Computed values

crystal, space group, system, theory, remark, result, experiment
Cd4SeTe3, Pc, "neutral Te vacancy (site 2 of 3), 32-atom cell", HSE06, -, theoretical largest gap near EF 1.504 eV; theoretical E_gap (HOMO-LUMO) 1.504 eV, -
WSn3S5Se3, Cm, "W(i)^{0} center, supercell size: 24 atoms", PBEsol, -, density of states N(E) averaged over approximately EF ± 0.4 eV 0.321 states/eV per atom, -
Fe7InCN, F-43m, -, PBEsol, -, volume 11 Å³ per atom, -
Sr2Au3Bi, Fmmm, "V(Bi)^{0} center, 36-atom supercell, elemental reference states", PBEsol, -, E_f 1.7 eV, -
BaSrPtZn, R3m, -, PBEsol, -, lowest q = 0 optical phonon frequency ν_opt (minus sign if imaginary) 57.80 cm⁻¹, -
Ba8Pd4TeS3, C2/m, -, r2SCAN, -, volume 35 Å³ per atom, -
AuAgS4, P2/c, -, HSE06, -, mean separation ⟨d⟩ between silver and its 4 closest neighbors 2.627 Å, -
Pb6S5, C2/m, -, N12, -, density of states N(E) averaged over approximately EF ± 0.4 eV 0.178 states/eV per atom, -
ZnCdHg2Te4, P-42m, -, LDA, -, theoretical energy band gap 0.0 eV, -
TiNbMo2, Fm-3m, "neutral Mo-on-Ti antisite, 32-atom cell, from the pure elements", r2SCAN, -, E_f -0.3 eV, -
(101)-oriented V2Pt surface, I4/mmm, 12.9 Å thin film, GAM, -, density of states N(E) averaged over approximately EF ± 0.2 eV 1.046 states/eV per atom, -
triclinic bismuth tantalate, -, "Ge(Bi) center (site 2 of 2), site fraction 1/4", PBEsol, -, substitution energy 1.4 eV, -
Li2ThAs2, P-3m1, "Se(As) center, site fraction 1/18", r2SCAN, doubtful, substitution energy -0.7 eV, -
Hf2S3Te, Pm, "2D sheet, 1-layer slab", r2SCAN+rVV10, doubtful: it includes the strain energy of another functional's geometry, E_f -1.6 eV per atom, -
HfMo3Se2Te6, P3m1, "Br(Te) center (site 6 of 6), site fraction 1/24", optB88-vdW, -, density of states N(E) averaged over approximately EF ± 0.4 eV 0.246 states/eV per atom, -
HfZrCu6, Pmm2, "Au substituting for Cu (site 3 of 4), 1 in 24", optB88-vdW, doubtful: it includes the strain energy of another functional's geometry, substitution energy -0.5 eV, -
pyrite-type tin dioxide, -, "Pd(Sn) center, site fraction 1/8", r2SCAN, doubtful, substitution energy 4.3 eV, -
Cs2CuBrCl6, I4/mmm, "(100) surface, 3.7 Å film", SG4, -, IP 5.9 eV, -
Na2TiF6, P-31m, "O substituting for F, 1 in 18", r2SCAN, -, total magnetic moment per cell 1 Bohr magnetons; highest spin magnetic moment among all atomic sites 0.843 Bohr magnetons, -
RhCu2Al4, Cmmm, "neutral Cu-on-Rh antisite, 42-atom cell", r2SCAN, -, density of states N(E) averaged over approximately EF ± 0.4 eV 0.209 states/eV per atom, -
Rb2CdSe2O6, R-3m, "S(O) center, site fraction 1/24", DD-r2SCANH, -, theoretical largest gap near EF 6.729 eV; theoretical E_gap (HOMO-LUMO) 6.729 eV, "undoped Rb2CdSe2O6 (R-3m): band gap 4.75 eV (powder, UV-vis diffuse reflectance)"
Cd2HgSSe2, I-4m2, -, TASK, -, theoretical energy band gap 1.2 eV, -
(100)-oriented ThFe2Si2 surface, I4/mmm, 4.0 Å thin film, PBEsol, -, E_surf 2.2 J/m2, -
AgIn5, P4/mmm, -, r2SCAN, -, E_f 0.0 eV per atom, -
Zr2PtNi3Si4, P-4m2, "Zr(Ni)^{0} center (5-fold site), supercell size: 40 atoms", r2SCAN+rVV10, -, density of states N(E) averaged over approximately EF ± 0.4 eV 0.495 states/eV per atom, -
Sc6CuTeSe, P-6, -, HSE06, -, theoretical energy band gap 0.0 eV, -
InGaAs2, -, "slab cut parallel to the (110) plane, thickness ~8 Å, P replacing the outermost As atoms", HISS+SOC, -, theoretical Eg (direct) 2.085 eV, -
(110)-oriented La5As4Bi surface, I4/mmm, 6.2 Å thin film, r2SCAN, -, average nearest-neighbor distance 3.004 Å; film thickness t from the outermost nuclear positions 3.749 Å; minimum nearest-neighbour distance 2.948 Å, -
Ag2PdO2, C2/m, "(110) surface, 8.5 Å film", LDA, -, theoretical energy band gap 0.0 eV, -
LaAu2In2, I4/mmm, "(100) surface, 8.7 Å film", r2SCAN, -, density of states N(E) averaged over approximately EF ± 0.2 eV 0.536 states/eV per atom, -
Co4FePtNi12, P-1, -, PBEsol, -, theoretical energy band gap 0.0 eV, -
EuMg2H6, P4/mmm, "V(H)^{0} center (14-fold site), supercell size: 36 atoms", HSE06, -, theoretical E_gap (HOMO-LUMO) 0.000 eV; highest spin magnetic moment among all atomic sites 6.726 Bohr magnetons, -